Calculated properties

hexagonal Cs2AgAuTe2 (P-6m2), +1% [0001] uniaxial strain, lateral dimensions fixed | r2SCAN50 | theoretical minimum direct energy gap 2.640 eV | strain energy E_s 0.408 meV atom⁻¹ | uniaxial tensile stress (negative in compression) 0.359 GPa
BaSi2 (P6/mmm), -1% uniaxial strain along [11-20] | DFT (r2SCAN) (remark: without LO-TO splitting) | ω_max(Γ) 432 1/cm; vs lab value: BaSi2 (orthorhombic, Pnma): highest zone-centre phonon 486 cm⁻¹ (film, Raman microscopy)
orthorhombic CrNiAuPd (Pmmm) | PBEsol+SOC | density of states N(E) averaged over approximately E_F ± 0.4 eV 1.006 states/eV per atom | largest local spin magnetic moment μ_spin 2.977 Bohr magnetons | largest magnitude of the atomic orbital moment μ_L 0.053 Bohr magnetons
B2NP (I-42d), -3.6% biaxial strain in the (001) plane, other dimensions held | DFT (r2SCAN) | strain energy E_s 47.44 meV atom⁻¹ | mean biaxial stress (tension positive) -26.00 GPa
monoclinic ordered Mg0.75Hg0.25Te (Pm) | GW (G0W0@PBEsol) | theoretical minimum direct energy gap 1.899 eV
RuCuAl (P4/nmm) | SevenNet-0 (machine-learned potential) | Hill-averaged shear modulus G_H 49.72 GPa | VRH Young's modulus 136.7 GPa | C11 223.3 GPa | C12 146.9 GPa | C13 168.4 GPa | C33 223.3 GPa
YNiAl2 (Cmcm) | r2SCAN+rVV10 | enthalpy of formation -0.7 eV atom⁻¹
orthorhombic SiS2 (Pna21) | PET-OMat-S+D3(BJ) (machine-learned potential) | E − E(I-42d) 22.81 meV atom⁻¹
MgSn8 (I4/mmm) | DFT (PBEsol) | enthalpy of formation 0.0 eV atom⁻¹
triclinic Ga2Sb2TeS3Se2 (P1), keeping the Ga2Al2TeS3Se2 lattice | DFT (PBEsol) | theoretical electronic band gap 0.1 eV
orthorhombic ZrAuZnSn (Pmmm) | MS1 | average volume per atom 19 Å³/atom
tetragonal Sr2IrH5 (I4mm), under uniaxial strain of +1.2% in the [001] direction | PBEsol+D3(BJ) | average volume per atom 13 Å³/atom
Cs2KRbTe2 (P-4m2) | hybrid DFT (HSE06) | enthalpy of formation -1.1 eV atom⁻¹
Zr2STe3 (Cm) | rVV10 (remark: doubtful: it relaxed to a cell whose proportions differ from the given one's by over 8%) | density of states N(E) averaged over approximately E_F ± 0.4 eV 0.264 states/eV per atom
orthorhombic CoGe2 (Cmce), shear strain of +5.4% between the [001] and [100] directions | DFT (PBEsol) | density of states N(E) averaged over approximately E_F ± 0.4 eV 0.456 states/eV per atom | strain energy E_s 9.092 meV atom⁻¹ | tangential stress 3.840 GPa
Ir3In (I4/mmm) | vdW-DF3-opt2 | theoretical electronic band gap 0.0 eV
rhombohedral PdRuF6 (R-3), -1% (0001) biaxial strain | DFT (PBEsol) | strain energy E_s 0.321 meV atom⁻¹ | mean biaxial stress (tension positive) -0.455 GPa
tetragonal ScRh2Cu (P4/mmm) | r2SCAN+rVV10 | enthalpy of formation -0.6 eV atom⁻¹
cubic Pd3Ag (Pm-3m), -0.75% (001) biaxial strain | MVS | theoretical electronic band gap 0.0 eV
LaZr3 (Pmm2) | DFT (PBEsol) | B_0 62 GPa
tetragonal MgYScPt2 (I-4m2) | SevenNet-0 (machine-learned potential) | average volume per atom 21 Å³/atom
tetragonal LiHg2TlS4 (I-42m) | DFT (PBEsol) | average volume per atom 24 Å³/atom
orthorhombic CsYLuF7 (Amm2) | SevenNet-0 (machine-learned potential) | Hill-averaged shear modulus G_H 30.40 GPa | VRH Young's modulus 78.90 GPa | ν_H 0.298 | speed of sound (longitudinal, polycrystalline) 4.615 km/s | S-wave velocity of the polycrystalline material 2.476 km/s | Debye temperature derived from elastic moduli 315.6 K
tetragonal Hf2GaBi3 (P-4m2) | WC | density of states N(E) averaged over approximately E_F ± 0.2 eV 0.460 states/eV per atom
orthorhombic WP2 (Cmc21), shear strain of +4.5% between the [010] and [100] directions | DFT (r2SCAN) | density of states N(E) averaged over approximately E_F ± 0.2 eV 0.166 states/eV per atom | direction-averaged Drude plasma frequency 2.329 eV | directionally averaged resistivity–mean free path product 42.34 10⁻¹⁶ Ω m² | strain energy E_s 12.76 meV atom⁻¹ | tangential stress 6.122 GPa
trigonal TiSi2C3 (P3m1), -3% [0001] uniaxial strain, lateral dimensions fixed | DFT (r2SCAN) | theoretical minimum direct energy gap 1.619 eV
Re4CoNiSn6 (Immm) | hybrid DFT (HSE06) (remark: doubtful: the cell and its end members may not have kept one structure) | ΔH_mix relative to Re2CoSn3 (Cmmm) and Re2NiSn3 (Cmmm) -17.14 meV atom⁻¹
rhombohedral PdAu2Sn4 (R-3m) | hybrid DFT (HSE06) | average volume per atom 23 Å³/atom
Cr3Si (Pm-3n), -2% biaxial strain in the (111) plane | r2SCAN+rVV10 | density of states N(E) averaged over approximately E_F ± 0.2 eV 0.624 states/eV per atom | strain energy E_s 15.73 meV atom⁻¹ | mean biaxial stress (tension positive) -11.65 GPa
tetragonal WRu4Al3 (I4/mmm), under uniaxial strain of -2.25% in the [100] direction | MACE-MPA-0 (machine-learned potential) | uniaxial tensile stress (negative in compression) -8.394 GPa
tetragonal Ba2Mn3As2O2 (I-4m2) | HISS | average volume per atom 20 Å³/atom
Ca2OTe (P4/nmm) | CAM-B3LYP | theoretical electronic band gap 5.6 eV